Simulation summary

Within HSE06 hybrid DFT, a 2D sheet of Bi$_2$Se$_3$ is found to have an electron affinity of 4.81 eV.
Within DFT (PBE), NbTa3Co8 (space group P3m1) (remark: doubtful: it includes the strain energy of another functional's geometry) is found to have a formation energy of -0.17 eV/atom.
Co$_2$NI (space group P-4m2) was studied in r2SCAN meta-GGA, where its density of states within about 0.2 eV of the Fermi level equals 0.964 states/eV per atom and its mean Fermi velocity equals 2.060 10⁵ m/s.
GeO2 (space group I41/amd) was studied in DFT (PBEsol), where its density equals 5.518 g/cm³, its mean distance to the nearest neighbour equals 1.875 Å, its lattice constant a equals 3.722 Å, its lattice constant c equals 9.093 Å and its shortest distance from Ge to another atom equals 1.875 Å. Measurements on GeO2 (tetragonal, P42/mnm) find a density of 6.239 g/cm³ (298 K).
TaZrGe2 (space group #25) (at 5 GPa) was studied in DFT-LDA, where its volume equals 16.7 Å³/atom.
Yb$_2$Ti$_2$O$_7$ (space group Fd-3m) (+1.5% (001) biaxial strain) was studied in DFT (PBEsol), where its volume equals 11.4 Å³/atom. When unstrained Yb2Ti2O7 (Fd-3m) is measured, the volume is 11.68 Å³/atom (diffraction).
NaSnP (space group P6$_3$mc) (+1% (10-10) biaxial strain) was studied in DFT (PBE) (remark: doubtful), where its mean electronic relative permittivity equals 10.54 and its long-wavelength refractive index (mean over directions) equals 3.246.
Within GFN1-xTB (tight binding), Co$_3$Ni$_5$Si$_8$ (space group Pm) (ε_[001] = -2%, uniaxial) is found to have an energy relative to the unstrained cell of 1.875 meV/atom and a uniaxial stress, positive in tension of -2.186 GPa.
W$_3$Mo$_4$ (space group R3m) was studied in DFT (PBEsol), where its lattice constant a equals 2.973 Å, its lattice constant c equals 43.66 Å, its density equals 13.94 g/cm³ and its mean distance to the nearest neighbour equals 2.690 Å.
Rb$_4$Au$_7$Sn$_2$ (space group R-3m) (+2.25% (11-20) biaxial strain) was studied in PET-OMAD-S (machine-learned potential), where its volume equals 30.1 Å³/atom. As measured, unstrained Rb4Au7Sn2 (R-3m) has a volume of 29.88 Å³/atom (diffraction).
Pb$_2$HfSnO$_6$ (space group P4mm) (+1% (001) biaxial strain) was studied in HSE06@PBE, where its calculated band gap equals 3.56 eV.
Within PET-OMat-S (machine-learned potential), WSiC$_2$ (space group R3m) is found to have a bulk modulus of 216 GPa.
Within DFT (PBE), MgCd$_2$STe$_2$ (space group Imm2) is found to have a longest distance from Mg to its first shell of neighbours of 2.796 Å.
Within MS2, Ru8N5 (space group P4/mmm) is found to have a density of states within about 0.4 eV of the Fermi level of 1.103 states/eV per atom.
Within DFT (PBE), ZnWO$_3$ (space group R-3c) is found to have a volume of 10.9 Å³/atom.
BVO$_4$ (space group Cmmm) (at 15 GPa) was studied in DFT (PBE), where its density of states within about 0.2 eV of the Fermi level equals 0.135 states/eV per atom.
Within PET-OMat-S (machine-learned potential), RuCuAl$_2$ (space group P4/mmm) is found to have a bulk modulus of 154 GPa.
Within DFT (PBEsol), TiMoB$_3$ (space group Cmcm) is found to have a lattice constant a of 3.186 Å, a lattice constant b of 18.96 Å, a lattice constant c of 3.046 Å, a density of 6.361 g/cm³ and a mean distance to the nearest neighbour of 1.996 Å.
Within r2SCAN+D3(BJ), Au$_8$S (space group F-43m) is found to have a density of states within about 0.2 eV of the Fermi level of 0.135 states/eV per atom.
Within PET-OMat-S (machine-learned potential), LuCoMnO$_4$ (space group R3m) (-3% (0001) biaxial strain) is found to have an energy relative to the unstrained cell of 18.66 meV/atom and a mean in-plane stress, positive in tension of -8.365 GPa.
Within r2SCAN meta-GGA, Ti$_2$SiGe$_3$ (space group C2) (ε_[001] = -0.5%, uniaxial) is found to have a volume of 15.3 Å³/atom.
Ti$_3$HfCN$_3$ (space group Amm2) (+1.5% (100) biaxial strain) was studied in DFT (PBE), where its calculated band gap equals 0.00 eV.
Within SevenNet-l3i5 (machine-learned potential), Pb2SSe (space group C2/m) is found to have a shear modulus (Hill average) of 22.76 GPa, a Young's modulus (Hill average) of 59.09 GPa, a Poisson's ratio (Hill average) of 0.298, a longitudinal speed of sound in a polycrystal of 3.218 km/s, a transverse speed of sound in a polycrystal of 1.726 km/s and an elastic Debye temperature of 187.8 K.
Within DFT (PBEsol), Mn$_6$InGaN$_2$ (space group P4/mmm) (-1.5% (001) biaxial strain) is found to have a volume of 10.6 Å³/atom.